Calculated properties

Task: estimate the DFT-r2SCAN result for α-Ti (remark: without LO-TO splitting).
Answer: highest zone-center phonon 170 cm-1

Task: estimate the DFT-PBEsol result for AgCu7O4 (P2/m, monoclinic).
Answer: calculated band gap 0.54 eV

Task: estimate the DFT-r2SCAN result for a free-standing 2D crystal of ordered MoSe0.5S1.5 (ε_biax = -0.8% in plane) (remark: doubtful).
Answer: electron affinity 3.75 eV

Q: What does DFT-PBE give for MoN (P63/mmc, hexagonal)?
A: The density of states within about 0.2 eV of the Fermi level is 0.380 states/eV per atom.

Task: estimate the DFT-PBEsol result for ordered Ni2Ge0.5Si0.5 (P-6m2, hexagonal).
Answer: density of states within about 0.2 eV of the Fermi level 0.583 states/eV per atom

Q: What does DFT (LDA) give for YScGaN3 (Imm2)?
A: The electron effective mass is 0.34 m_e.

Task: estimate the DFT-PBEsol result for MgO (remark: without LO-TO splitting).
Answer: highest zone-center phonon 393 cm-1
In experiments on it, the highest zone-centre phonon is 401 cm⁻¹ (rocksalt, powder, IR absorption).

Task: estimate the DFT-r2SCAN result for MnFe2PdNi8 (P4mm, tetragonal) (remark: doubtful: it includes the strain energy of another functional's geometry).
Answer: formation energy -0.15 eV/atom

Q: What does SevenNet-l3i5 (machine-learned potential) give for GeZrO4 (P21/m, monoclinic) (uniaxially strained by +1% along [010])?
A: The volume is 12.1 Å³/atom.
Measurements on unstrained GeZrO4 (I41/a) find a volume of 10.41 Å³/atom (diffraction).

Task: estimate the DFT-PBEsol result for Sc2Ti2O7 (Fd-3m, cubic) (keeping the Yb2Ti2O7 lattice).
Answer: electron effective mass 1.16 m_e

Q: What does DFT (LDA) give for TaNbCo4 (F-43m) (spins ferromagnetic)?
A: The density of states within about 0.2 eV of the Fermi level is 1.540 states/eV per atom and the largest spin moment on one atom is 0.000 μB.

Task: estimate the SCAN result for Zr4Al2CO (P-3m1, trigonal).
Answer: calculated band gap 0.00 eV

Task: estimate the PET-MAD-S 1.6 (machine-learned potential) result for Be2Cd2HgSe5 (P3m1, trigonal).
Answer: volume 24.1 Å³/atom

Q: What does optB88-vdW give for CdSn5S6 (Pm, monoclinic) (ε_biax = -0.75% in the (010) plane)?
A: The calculated band gap is 0.64 eV.

Task: estimate the DFT (LDA) result for KLaTi2O6 (P4/mmm, tetragonal) (remark: doubtful).
Answer: hole mass (harmonic mean over directions) 1.157 m_e

Q: What does MACE-MPA-0 (machine-learned potential) give for Ir2PtCuAl8 (C222, orthorhombic) (remark: without LO-TO splitting)?
A: The highest zone-center phonon is 326 cm-1.

Task: estimate the PET-MAD-S 1.6+D3(BJ) (machine-learned potential) result for zinc-blende GeC (F-43m).
Answer: volume 11.8 Å³/atom

Task: estimate the DFT-r2SCAN result for chalcopyrite CuGaSe2 (I-42d) (+2.4% biaxial strain in the (001) plane, other dimensions held).
Answer: mean in-plane stress, positive in tension 3.264 GPa

Q: What does DFT-PBE give for Pb2ZrRuO6 (P4/mmm)?
A: The volume is 13.7 Å³/atom.

Task: estimate the DFT-PBEsol result for ordered W0.5Mo0.5Si2 (C2/m, monoclinic).
Answer: volume 13.4 Å³/atom

Task: estimate the DFT-PBEsol result for BaYMn2O5 (P4/mmm) (spins alternating (001) planes).
Answer: density 6.201 g/cm³ and mean distance to the nearest neighbour 2.107 Å

Task: estimate the DFT-PBEsol result for Na2CoGeO4 (Pmn21, orthorhombic) (ε_biax = +1% in the (100) plane).
Answer: longest distance from Ge to its first shell of neighbours 1.795 Å and strain normal to the (100) plane -0.634 %

Task: estimate the MACE-MPA-0 (machine-learned potential) result for TiTaSi4 (Amm2, orthorhombic) (uniaxially strained by +1% along [010]).
Answer: energy relative to the unstrained cell 1.078 meV/atom and uniaxial stress, positive in tension 2.377 GPa

Task: estimate the DFT-PBEsol result for V4C3Si (P63/mmc, hexagonal) (keeping the Nb4C3Si lattice).
Answer: lowest optical phonon at the zone centre (negative if imaginary) 30.18 cm⁻¹

Task: estimate the HSE06@PBE result for ordered PbSe0.5Te0.5 (Cm, monoclinic).
Answer: calculated band gap 0.95 eV
When PbSe0.5Te0.5 (alloy, Fm-3m) is measured, the band gap is 0.3 eV (300 K, optical gap).

Q: What does DFT-PBE give for Li2PdH4 (I4/mmm)?
A: The lattice constant a is 4.840 Å, the lattice constant c is 5.658 Å, the density is 3.116 g/cm³, the mean distance to the nearest neighbour is 1.810 Å, the shortest distance from Pd to its first shell of neighbours is 1.646 Å and the longest distance from Pd to its first shell of neighbours is 1.646 Å.

Q: What does DFT-PBEsol give for HgIn (R-3m) (-1.2% biaxial strain in the (0001) plane) (remark: without LO-TO splitting)?
A: The highest zone-center phonon is 132 cm-1.

Task: estimate the PBE+U result for Gd3Pd6Ni2Ga (P63/mmc, hexagonal).
Answer: lattice constant a 5.456 Å and lattice constant c 16.63 Å

Task: estimate the DFT-PBE result for LaRu3Si2 (P6/mmm, hexagonal) (ε_biax = +1% in the (10-10) plane).
Answer: calculated band gap 0.00 eV
Experiment gives unstrained LaRu3Si2 (phase not stated) a band gap of 0 eV (a metal, no gap).

Task: estimate the PET-MAD-S 1.6 (machine-learned potential) result for AlSb.
Answer: volume 29.6 Å³/atom
Measurements on AlSb (F-43m) find a volume of 28.86 Å³/atom (diffraction).

Q: What does DFT-PBEsol give for SmSbTe (P4/nmm) (+1.5% shear strain between [110] and [001])?
A: The magnetic moment is 1.78 μB/atom.

Task: estimate the DFT-PBE result for OsFe3B4 (Pm) (-1% biaxial strain in the (001) plane).
Answer: calculated band gap 0.00 eV